DFT results

crystal  space group  system  method  remark  result  observed
Ni2Au3CuSn6  P-31c  at 4 GPa  r²SCAN  -  relative volume change -3.461 %  -
Pb2AlTaO6  R-3, rhombohedral  -  r2SCAN+rVV10  -  V/N 15.3 Å3/atom  -
Lu2W2C3  C2/m  -  r²SCAN  -  average DOS within approximately ±0.2 eV of the Fermi level 0.283 states/eV per atom  -
MgPt5Al4  P4/mmm  -  SevenNet-0 (machine-learned potential)  without LO-TO splitting  top zone-centre optical mode 343 1/cm  -
In5AlP4Sb2  Cm, monoclinic  +0.5% axial strain in the [010] direction  r²SCAN  -  V/N 27.8 Å3/atom  -
monoclinic ZrO2  -  +4.5% [100]/[010] shear strain  HSE06  doubtful  directionally averaged hole effective mass (harmonic mean) 2.482 m_0  -
SrCd2YTe4  Cmmm, orthorhombic  -  r²SCAN  -  theoretical density 5.939 g/cm^3; mean NN distance 3.120 Å  -
Li6AsSb  P-6m2  -  LDA  -  V/N 16.9 Å3/atom  -
GeSe2  I-42d, tetragonal  under biaxial strain of +2.4% in the (001) plane  PBEsol  -  directionally averaged hole effective mass (harmonic mean) 0.410 m_0; ΔE vs. the undeformed cell 0.516 meV per atom; mean biaxial stress (tension positive) 0.239 GPa  -
HfTi3O8  Immm, orthorhombic  -0.8% axial strain in the [100] direction  r2SCAN+D3(BJ)-ATM  doubtful  electron band mass 1.08 m_0  -
C10H18  P2_1/c, monoclinic  -  DD-r2SCANH  -  computed lowest direct bandgap 9.625 eV  -
Pt3Te2  R32, rhombohedral  -  HSE06  -  average DOS within approximately ±0.2 eV of the Fermi level 0.251 states/eV per atom  -
Be2F3I  Cm, monoclinic  +1% axial strain in the [010] direction  rev-vdW-DF2  -  computed lowest direct bandgap 4.589 eV  -
C12H11Cl3CoN6  P-1  -  r2SCAN+D3(BJ)  -  V/N 11.7 Å3/atom  volume = 11.87 Å³/atom (100 K, diffraction)
C8H6N2O2S4  P-1, triclinic  under 1.5 GPa pressure  HSEsol  -  computed lowest direct bandgap 1.770 eV; directionally averaged hole effective mass (harmonic mean) 0.648 m_0  -
PbCd4Se5  I-4  -  PET-OMAD-S (machine-learned potential)  -  Hill-averaged shear modulus GH 3.73 GPa; Young's modulus E in the Hill approximation 10.90 GPa; elastic stiffness coefficient c11 53.82 GPa; elastic stiffness coefficient c12 43.47 GPa; elastic stiffness coefficient c13 43.97 GPa; elastic stiffness coefficient c33 55.98 GPa  -
NbPt3Se6Te2  P3m1, trigonal  -  LDA  doubtful: it includes the strain energy of another functional's geometry  formation energy per atom -0.44 eV per atom  -
TiNi2Au  P4/mmm, tetragonal  -  HSE06  -  computed band-gap energy 0.00 eV  -
B20 PtAl  -  -2.4% axial strain in the [001] direction  HSE06  -  V/N 14.3 Å3/atom  -
TaWCo9Cu  R3m, rhombohedral  -  EAM (force field)  -  Hill-averaged shear modulus GH 45.09 GPa; Young's modulus E in the Hill approximation 125.2 GPa; elastic stiffness coefficient c11 250.1 GPa; elastic stiffness coefficient c12 195.3 GPa; elastic stiffness coefficient c13 117.9 GPa; elastic stiffness coefficient c33 314.5 GPa  -
Pb2YNbO6  C2/m, monoclinic  -  HSE06  -  computed lowest direct bandgap 3.277 eV  -
CsOsBr6  R-3m, rhombohedral  -  HSE06  -  largest local magnetic moment (spin contribution) 2.201 μ_B  -
Ag3ZrF7  R3m, rhombohedral  -  PET-MAD-S 1.6 (machine-learned potential)  -  elastic stiffness coefficient c44 16.49 GPa; νH 0.385; longitudinal acoustic velocity (polycrystalline average) 3.649 km s⁻¹; vt (polycrystal) 1.580 km s⁻¹; θD^el 220.1 K  -
Cd7S5Se2  C2/m, monoclinic  -  HSE06  -  computed lowest direct bandgap 1.078 eV  -